Simulation summary

Calculations on tetragonal Nb<sub>3</sub>W [P4/mmm] (lattice fixed to that of WMo<sub>3</sub>) with DFT-PBEsol yield a bulk modulus of 303 GPa.
Calculations on tetragonal TaTiSr<sub>2</sub>O<sub>6</sub> [P4/mmm] with DFT-PBEsol yield a density of 6.646 g/cm³, a mean distance to the nearest neighbour of 2.126 Å, a lattice constant a of 3.967 Å, a lattice constant c of 7.938 Å and a mean distance from the Sr site to its 12 nearest neighbours of 2.809 Å.
With AM05, we obtain for rhombohedral ordered Sc<sub>0.5</sub>Ga<sub>0.5</sub>N [R-3m] a calculated band gap of 0.76 eV.
With WC, we obtain for hexagonal LaH<sub>2</sub>F [P6/mmm] (uniaxial strain ∥ [11-20]: +2%, transverse dimensions constant) a calculated band gap of 2.33 eV.
Calculations on orthorhombic bromine trifluoride [Cmc2<sub>1</sub>] with PBE+D3(BJ) yield a hole mass (harmonic mean over directions) of 2.099 m_e.
With HSE06@PBE, we obtain for monoclinic ordered ZnGe<sub>0.5</sub>Si<sub>0.5</sub>N<sub>2</sub> [Pc] (under biaxial strain of +3% in the (010) plane, other dimensions fixed) a calculated band gap of 3.65 eV.
With DFT (r2SCAN), we obtain for rhombohedral manganese metagermanate [R3c] (remark: not the ground state) a formation energy of -1.85 eV/atom.
With GFN1-xTB (tight binding), we obtain for hexagonal ordered Si<sub>0.5</sub>Ge<sub>0.5</sub> [P6<sub>3</sub>mc] (lattice fixed to that of SiSn) an elastic constant C44 of 24.31 GPa, a Poisson's ratio (Hill average) of 0.313, a longitudinal speed of sound in a polycrystal of 5.655 km/s, a transverse speed of sound in a polycrystal of 2.950 km/s and an elastic Debye temperature of 325.5 K.
Calculations on NbW3S8 [Pmm2] with GFN1-xTB (tight binding) yield a density of states within about 0.4 eV of the Fermi level of 0.310 states/eV per atom.
Calculations on hexagonal BiMg [P-6m2] ((0001) biaxial strain, ε = -1%) with DFT-PBEsol yield a lattice constant a of 3.610 Å, a lattice constant c of 4.689 Å, a density of 7.318 g/cm³, a mean distance to the nearest neighbour of 3.137 Å, a shortest distance from Bi to its first shell of neighbours of 3.137 Å and a longest distance from Bi to its first shell of neighbours of 3.137 Å.
With DFT (r2SCAN), we obtain for tetragonal BaTiO3 [P4mm] a volume of 13.1 Å³/atom. When it is measured, the volume is 12.86 Å³/atom (diffraction).
With optB88-vdW, we obtain for monoclinic Nb<sub>2</sub>ZnCdS<sub>7</sub> [C2] (remark: doubtful) a mean electron effective mass of 1.29 m_e.
With DFT (r2SCAN), we obtain for cubic rhenium trioxide [Pm-3m] (initial space group Im-3) a formation energy of -1.77 eV/atom. When it is measured, the formation enthalpy is -589.1 kJ/mol (298 K).
With PET-OMAD-S (machine-learned potential), we obtain for AgLiClBr [P3m1] (remark: without LO-TO splitting) a highest zone-center phonon frequency of 271 cm-1.
With DFT (LDA), we obtain for cubic Sn<sub>3</sub>In [Fm-3m] (ε_[111] = -0.8%, uniaxial) (remark: doubtful) a mean Fermi velocity of 10.93 10⁵ m/s.
Calculations on monoclinic ordered Hf<sub>0.5</sub>Ti<sub>0.5</sub>NbO<sub>4</sub> [Pm] (ε_[100] = +1.2%, uniaxial) with SevenNet-0 (machine-learned potential) yield a volume of 12.1 Å³/atom.
Calculations on trigonal AlSc<sub>2</sub>Y<sub>3</sub>N<sub>6</sub> [P3m1] (ε_[11-20] = -2.4%, uniaxial) with DFT-PBE yield a lattice constant a of 3.304 Å, a lattice constant c of 16.10 Å, a density of 5.190 g/cm³, a mean distance to the nearest neighbour of 2.276 Å, a shortest distance from Sc to its first shell of neighbours of 2.273 Å and a longest distance from Sc to its first shell of neighbours of 2.332 Å.
With DFT-PBEsol, we obtain for beta-lead(II) fluoride ((001) biaxial strain, ε = -2.4%) a volume of 16.3 Å³/atom. In experiments on unstrained PbF2 (Fm-3m), the volume is 17.46 Å³/atom (diffraction).
Calculations on In5AlAs6 [Cm] (-3% uniaxial strain along [100]) with DFT (r2SCAN) yield a longest distance from In to its first shell of neighbours of 2.673 Å and a mean transverse strain of 0.775 %.
Calculations on Zr3Al [Pm-3n] (on the lattice of Nb3Al) with DFT-PBEsol yield a longitudinal speed of sound in a polycrystal of 6.379 km/s, a transverse speed of sound in a polycrystal of 3.205 km/s and an elastic Debye temperature of 416.1 K.
With DFT-PBEsol, we obtain for tetragonal NiHfGe [P4/nmm] (lattice fixed to that of PdNiGe) a density of states within about 0.2 eV of the Fermi level of 0.437 states/eV per atom.
Calculations on hexagonal MoTiS<sub>4</sub> [P-6m2] (ε_[1-100] = +1.5%, uniaxial) with LAK (remark: doubtful: the average over energy may be far from the value at the Fermi level itself, and can even change the other way) yield a density of states within about 0.2 eV of the Fermi level of 0.141 states/eV per atom.
With PBE+U, we obtain for CoF2 [P42/mnm] (-3.6% biaxial strain in the (001) plane) a largest spin moment on one atom of 2.797 μB. In experiments on unstrained CoF2 (rutile, P42/mnm), the ordered moment is 2.57 μB (powder, for Co, neutron diffraction).
Calculations on rock-salt zirconium nitride with DFT-PBEsol yield a density of states within about 0.2 eV of the Fermi level of 0.330 states/eV per atom and a mean Fermi velocity of 10.26 10⁵ m/s.
Calculations on rhombohedral ZnCd<sub>4</sub>Mg<sub>2</sub>Se<sub>7</sub> [R3m] with DFT-PBEsol yield a volume of 26.8 Å³/atom.
Calculations on rhombohedral SnCu<sub>2</sub>Ag [R3m] with LAK yield a calculated band gap of 0.00 eV.
Calculations on monoclinic ordered HfSe<sub>0.75</sub>S<sub>1.25</sub> [Cm] with r2SCAN+rVV10 yield a volume of 23.6 Å³/atom.
Calculations on trigonal PbSi<sub>3</sub>C<sub>3</sub>Sn [P3m1] (ε_[11-20] = -3%, uniaxial) with rev-vdW-DF2 (remark: doubtful: the cells may differ in a second way, such as a distortion that only some of them made, so their differences needn't come from the stated change) yield a density of states within about 0.4 eV of the Fermi level of 0.193 states/eV per atom and an energy relative to the unstrained cell of 6.086 meV/atom.
Calculations on W3MoS3Se5 [Cm] (+1.6% biaxial strain in the (100) plane) with PBE+D3(BJ) yield a longest distance from S to its first shell of neighbours of 2.429 Å and a strain normal to the (100) plane of -0.579 %.
Calculations on hexagonal erbium disilicide (ε_[0001] = -2%, uniaxial) with DFT-PBEsol (remark: doubtful) yield a density of states within about 0.2 eV of the Fermi level of 2.105 states/eV per atom, a mean Fermi velocity of 1.026 10⁵ m/s and an energy relative to the unstrained cell of 1.879 meV/atom.
With PET-OMat-S (machine-learned potential), we obtain for monoclinic ordered In<sub>0.5</sub>Sc<sub>0.25</sub>Al<sub>0.25</sub>N [Cm] (ε_[100] = -1%, uniaxial) a volume of 14.2 Å³/atom.
With DFT-PBEsol, we obtain for orthorhombic Ni<sub>5</sub>Pt<sub>4</sub>Fe<sub>2</sub>Mn [Pmm2] (ε_[100] = -1.5%, uniaxial) a calculated band gap of 0.00 eV.